Calculated properties

Crystal  Symmetry  Case  measured  Functional  Volume [Å³/atom]
ScWN₃  #12  -  -  r²SCAN  13.0
C₆H₁₆Al₂Cl₄N₂  #2  under 1.5 GPa pressure  -  PET-OMAD-S+D3(BJ) (machine-learned potential)  9.8
Bi₂TeO₆  #41  -  -  PBEsol  13.5
Co4Ga3Al  R-3m  at 4.5 GPa  -  PBEsol  11.2
ScMn2In4  I4/mmm  -  -  HISS  22.0
LuMn₂Ge₂  #139  -  -  r²SCAN  17.6
MnAl₆Si₂  #189  -  -  r2SCAN+rVV10  15.0
C₁₄H₈S₆  #14  under 2 GPa pressure  C14H8S6 (P21/c) at ambient pressure: volume 13.42 Å³/atom (298 K, diffraction)  r2SCAN+D4  11.5
Ba₅MgTe₅S  #8  -  -  PBEsol  37.9
Pb₂WTiO₆  #12  -  -  r²SCAN  12.6
MgHf₃N₄  #139  +1.5% uniaxial deformation along [001]  -  PBEsol  11.2
ZrIn₂  #141  -  -  r²SCAN  22.2